{"compound": "ordered Zn0.5Hg0.5Te", "space_group": "R3m, no. 160", "system": "(0001) plane strained biaxially by +1%", "method": "Stillinger-Weber (force field)", "volume per atom [Å^3/atom]": 31.2}
{"compound": "Si2O3H2", "space_group": "R-3", "system": "+1.2% uniaxial strain along [0001]", "method": "r²SCAN+D3(BJ)", "volume per atom [Å^3/atom]": 12.0, "measured": "unstrained Si2O3H2 (R-3): volume = 12.80 Å³/atom (29 K, diffraction)"}
{"compound": "WS2", "space_group": "P6_3/mmc, no. 194", "system": "at a pressure of 2 GPa", "method": "GFN1-xTB (tight binding)", "volume per atom [Å^3/atom]": 16.6, "measured": "WS2 (P63/mmc) at ambient pressure: volume = 17.68 Å³/atom (diffraction)"}
{"compound": "NaO", "space_group": "P-62m, no. 189", "method": "MACE-MPA-0+D3(BJ) (machine-learned potential)", "volume per atom [Å^3/atom]": 12.7, "measured": "volume = 12.40 Å³/atom (diffraction)"}
{"compound": "Cs2AgAsI6", "space_group": "Fm-3m, no. 225", "system": "at a pressure of 2 GPa", "method": "PET-OMAD-S (machine-learned potential)", "volume per atom [Å^3/atom]": 35.9}
{"compound": "Hf2GeSiO8", "space_group": "Pmmm, no. 47", "method": "PET-OMAD-S (machine-learned potential)", "volume per atom [Å^3/atom]": 10.7}
{"compound": "WVN2", "space_group": "P4/mmm, no. 123", "method": "DFT-PBE", "volume per atom [Å^3/atom]": 9.7}
{"compound": "Ta3AlC2 MAX phase", "system": "-0.75% axial strain in the [0001] direction", "method": "DFT-PBEsol", "volume per atom [Å^3/atom]": 13.0, "measured": "unstrained Ta3AlC2 (P63/mmc): volume = 13.32 Å³/atom (293 K, diffraction)"}
{"compound": "Ba2YNbO6", "space_group": "Fm-3m, no. 225", "system": "-0.75% axial strain in the [111] direction", "method": "DFT-PBE", "volume per atom [Å^3/atom]": 15.3, "measured": "unstrained Ba2YNbO6 (Fm-3m): volume = 14.99 Å³/atom (diffraction)"}
{"compound": "KLaHfNbO6", "space_group": "F-43m, no. 216", "system": "at a pressure of 3 GPa", "method": "PET-MAD-S 1.6 (machine-learned potential)", "volume per atom [Å^3/atom]": 13.2}
{"compound": "Pt3NiTe4", "space_group": "R3m, no. 160", "method": "DFT (LDA)", "volume per atom [Å^3/atom]": 21.5}
{"compound": "Ni3AgMg4", "space_group": "Cmmm", "method": "PET-OMat-S (machine-learned potential)", "volume per atom [Å^3/atom]": 15.1}
{"compound": "WPt", "space_group": "R-3m, no. 166", "method": "SevenNet-l3i5 (machine-learned potential)", "volume per atom [Å^3/atom]": 15.8}
{"compound": "6H-SiC", "space_group": "P6_3mc, no. 186", "system": "(0001) plane strained biaxially by +0.8%", "method": "DFT-PBE", "volume per atom [Å^3/atom]": 10.7, "measured": "unstrained SiC (6-layer polytype, P63mc): volume = 10.36 Å³/atom (diffraction)"}
{"compound": "ThGa2", "space_group": "P6/mmm, no. 191", "system": "(0001) plane strained biaxially by -0.75%", "method": "DFT (LDA)", "volume per atom [Å^3/atom]": 21.0, "measured": "unstrained ThGa2 (P6/mmm): volume = 22.17 Å³/atom (diffraction)"}
{"compound": "beta-tridymite SiO2", "space_group": "P6_3/mmc, no. 194", "system": "at a pressure of 4 GPa", "method": "BKS (force field)", "volume per atom [Å^3/atom]": 16.6, "measured": "SiO2 (P63/mmc) at ambient pressure: volume = 15.23 Å³/atom (diffraction)"}
{"compound": "Ir4Ni2Ge3", "space_group": "Amm2, no. 38", "method": "PET-OMat-S (machine-learned potential)", "volume per atom [Å^3/atom]": 14.0}
{"compound": "Ta3Nb4N7", "space_group": "I4/mmm, no. 139", "method": "MACE-MPA-0 (machine-learned potential)", "volume per atom [Å^3/atom]": 11.0}
{"compound": "wurtzite CdTe", "method": "DFT-PBEsol", "volume per atom [Å^3/atom]": 34.3, "measured": "CdTe (F-43m): volume = 34.01 Å³/atom (diffraction)"}
{"compound": "InCu3O2", "space_group": "P2, no. 3", "method": "DFT (LDA)", "volume per atom [Å^3/atom]": 14.6}
{"compound": "MgZn2Te3", "space_group": "P3m1, no. 156", "system": "(11-20) plane strained biaxially by -0.8%", "method": "PET-OMat-S (machine-learned potential)", "volume per atom [Å^3/atom]": 30.9}
{"compound": "HfZrTi2Si8", "space_group": "Cm", "system": "at 8 GPa", "method": "DFT-r2SCAN", "volume per atom [Å^3/atom]": 14.5}
{"compound": "Sr4Ti2CrO10", "space_group": "I4/mmm, no. 139", "method": "PBE+U", "volume per atom [Å^3/atom]": 12.8}
{"compound": "hexagonal-diamond Ge", "space_group": "P6_3/mmc, no. 194", "method": "DFT-PBEsol", "volume per atom [Å^3/atom]": 23.0, "measured": "Ge (Fd-3m): volume = 22.63 Å³/atom (298 K, diffraction)"}
{"compound": "ScInAlN3", "space_group": "Cm, no. 8", "system": "(001) plane strained biaxially by -1.2%", "method": "DFT-PBEsol", "volume per atom [Å^3/atom]": 13.1}
{"compound": "TiN", "system": "-1% axial strain in the [001] direction", "method": "PW91", "volume per atom [Å^3/atom]": 9.5, "measured": "unstrained TiN (Fm-3m): volume = 9.49 Å³/atom (diffraction)"}
{"compound": "LiTiPO5", "space_group": "Pnma, no. 62", "method": "DFT (LDA)", "volume per atom [Å^3/atom]": 10.3, "measured": "volume = 10.67 Å³/atom (diffraction)"}
{"compound": "orthorhombic MoGe2", "method": "DFT-PBE", "volume per atom [Å^3/atom]": 16.0, "measured": "volume = 15.65 Å³/atom (diffraction)"}
{"compound": "Co3Ni2Si10", "space_group": "Immm", "system": "-2% biaxial strain in the (100) plane", "method": "DFT-PBE", "volume per atom [Å^3/atom]": 12.6}
{"compound": "Li2MnFeO4", "space_group": "I-4m2, no. 119", "system": "-1% axial strain in the [110] direction", "method": "PET-OMat-S (machine-learned potential)", "volume per atom [Å^3/atom]": 9.2}
{"compound": "RbHgF3", "space_group": "Pm-3m, no. 221", "method": "DFT-PBE", "volume per atom [Å^3/atom]": 19.8, "measured": "volume = 17.86 Å³/atom (diffraction)"}
{"compound": "Hf3Zr3N4O6", "space_group": "Cm", "method": "PET-MAD-S 1.6 (machine-learned potential)", "volume per atom [Å^3/atom]": 14.1}